Calculated properties

## NaAl₂F₇ [#74]
r²SCAN results
magnetization M: 0.00 μ_B/atom

## Hf₅Pt₄Sb [#59], no spin
r2SCAN+rVV10 results
formation energy from the elements: -1.04 eV atom⁻¹

## germanium containing 10^18.9 boron atoms per cm³ and grown at 900 °C
r2SCAN results
log10 of the free hole concentration p in cm⁻³: 18.91
acceptor binding energy: 0.00697 eV
supersaturation expressed as a chemical potential difference: -0.0176 eV

## LiGe₂N₃ [#36]
HSE results
calculated band-gap energy: 4.38 eV
measured: band gap 4.16 eV